{"compound": "Bi1 Se3 Si1", "space_group": "R-3", "method": "r2SCAN+rVV10", "directionally averaged linear thermal expansion coefficient α_L at 100 K [10⁻⁶/K]": 10.2, "directionally averaged linear thermal expansion coefficient α_L at 200 K [10⁻⁶/K]": 11.7, "directionally averaged linear thermal expansion coefficient α_L at 300 K [10⁻⁶/K]": 12.2, "directionally averaged linear thermal expansion coefficient α_L at 400 K [10⁻⁶/K]": 12.3, "directionally averaged linear thermal expansion coefficient α_L at 500 K [10⁻⁶/K]": 12.4, "directionally averaged linear thermal expansion coefficient α_L at 700 K [10⁻⁶/K]": 12.5}
{"compound": "B6 Nb5", "space_group": "Cmmm", "method": "r2SCAN", "directionally averaged linear thermal expansion coefficient α_L at 1000 K [10⁻⁶/K]": 7.1, "directionally averaged linear thermal expansion coefficient α_L at 1300 K [10⁻⁶/K]": 7.3}
{"compound": "hexagonal TaSi₂", "method": "r2SCAN", "directionally averaged linear thermal expansion coefficient α_L at 1000 K [10⁻⁶/K]": 8.2, "directionally averaged linear thermal expansion coefficient α_L at 1300 K [10⁻⁶/K]": 8.2}
{"compound": "FeSi2", "space_group": "P4/mmm", "experimental value": "FeSi2 (Cmce): linear thermal expansion coefficient 6.7 10⁻⁶/K (298 K)", "method": "r2SCAN", "directionally averaged linear thermal expansion coefficient α_L at 100 K [10⁻⁶/K]": 5.1, "directionally averaged linear thermal expansion coefficient α_L at 200 K [10⁻⁶/K]": 10.8, "directionally averaged linear thermal expansion coefficient α_L at 300 K [10⁻⁶/K]": 12.8, "directionally averaged linear thermal expansion coefficient α_L at 400 K [10⁻⁶/K]": 13.7, "directionally averaged linear thermal expansion coefficient α_L at 500 K [10⁻⁶/K]": 14.2, "directionally averaged linear thermal expansion coefficient α_L at 700 K [10⁻⁶/K]": 14.6}
{"compound": "3R-MoSe2", "space_group": "R3m", "method": "r2SCAN+rVV10", "directionally averaged linear thermal expansion coefficient α_L at 1000 K [10⁻⁶/K]": 8.5, "directionally averaged linear thermal expansion coefficient α_L at 1300 K [10⁻⁶/K]": 8.5}
{"compound": "As1 Cu1 Ge1 Se1", "space_group": "R3m", "method": "r2SCAN", "directionally averaged linear thermal expansion coefficient α_L at 100 K [10⁻⁶/K]": 4.8, "directionally averaged linear thermal expansion coefficient α_L at 200 K [10⁻⁶/K]": 8.2, "directionally averaged linear thermal expansion coefficient α_L at 300 K [10⁻⁶/K]": 9.1, "directionally averaged linear thermal expansion coefficient α_L at 400 K [10⁻⁶/K]": 9.5, "directionally averaged linear thermal expansion coefficient α_L at 500 K [10⁻⁶/K]": 9.7, "directionally averaged linear thermal expansion coefficient α_L at 700 K [10⁻⁶/K]": 9.9}
{"compound": "CuAu-I-type GaSb₀.₅As₀.₅", "method": "r2SCAN+rVV10", "directionally averaged linear thermal expansion coefficient α_L at 1000 K [10⁻⁶/K]": 7.1, "directionally averaged linear thermal expansion coefficient α_L at 1300 K [10⁻⁶/K]": 7.1}
{"compound": "ZnGaAlO4", "space_group": "Imma", "method": "r2SCAN", "directionally averaged linear thermal expansion coefficient α_L at 1000 K [10⁻⁶/K]": 8.6, "directionally averaged linear thermal expansion coefficient α_L at 1300 K [10⁻⁶/K]": 8.8}
{"compound": "ZnGeO3", "space_group": "Pnma", "method": "r2SCAN", "directionally averaged linear thermal expansion coefficient α_L at 100 K [10⁻⁶/K]": 3.3, "directionally averaged linear thermal expansion coefficient α_L at 200 K [10⁻⁶/K]": 6.4, "directionally averaged linear thermal expansion coefficient α_L at 300 K [10⁻⁶/K]": 8.2, "directionally averaged linear thermal expansion coefficient α_L at 400 K [10⁻⁶/K]": 9.1, "directionally averaged linear thermal expansion coefficient α_L at 500 K [10⁻⁶/K]": 9.6, "directionally averaged linear thermal expansion coefficient α_L at 700 K [10⁻⁶/K]": 10.1}
{"compound": "scheelite-type BaWO₄", "space_group": "I4₁/a", "experimental value": "linear thermal expansion coefficient 23 10⁻⁶/K (single crystal, along c, 298.15 to 573.15 K)", "method": "r2SCAN", "directionally averaged linear thermal expansion coefficient α_L at 100 K [10⁻⁶/K]": 8.3, "directionally averaged linear thermal expansion coefficient α_L at 200 K [10⁻⁶/K]": 10.7, "directionally averaged linear thermal expansion coefficient α_L at 300 K [10⁻⁶/K]": 11.6, "directionally averaged linear thermal expansion coefficient α_L at 400 K [10⁻⁶/K]": 12.0, "directionally averaged linear thermal expansion coefficient α_L at 500 K [10⁻⁶/K]": 12.3, "directionally averaged linear thermal expansion coefficient α_L at 700 K [10⁻⁶/K]": 12.5}
{"compound": "Te2 W1", "space_group": "Pmn2₁", "method": "r2SCAN+rVV10", "directionally averaged linear thermal expansion coefficient α_L at 100 K [10⁻⁶/K]": 5.5, "directionally averaged linear thermal expansion coefficient α_L at 200 K [10⁻⁶/K]": 6.5, "directionally averaged linear thermal expansion coefficient α_L at 300 K [10⁻⁶/K]": 6.6, "directionally averaged linear thermal expansion coefficient α_L at 400 K [10⁻⁶/K]": 6.7, "directionally averaged linear thermal expansion coefficient α_L at 500 K [10⁻⁶/K]": 6.6, "directionally averaged linear thermal expansion coefficient α_L at 700 K [10⁻⁶/K]": 6.5}
{"compound": "wurtzite-kesterite Ag₂ZnSiS₄", "method": "r2SCAN", "directionally averaged linear thermal expansion coefficient α_L at 100 K [10⁻⁶/K]": 4.8, "directionally averaged linear thermal expansion coefficient α_L at 200 K [10⁻⁶/K]": 8.1, "directionally averaged linear thermal expansion coefficient α_L at 300 K [10⁻⁶/K]": 9.3, "directionally averaged linear thermal expansion coefficient α_L at 400 K [10⁻⁶/K]": 9.8, "directionally averaged linear thermal expansion coefficient α_L at 500 K [10⁻⁶/K]": 10.0, "directionally averaged linear thermal expansion coefficient α_L at 700 K [10⁻⁶/K]": 10.3}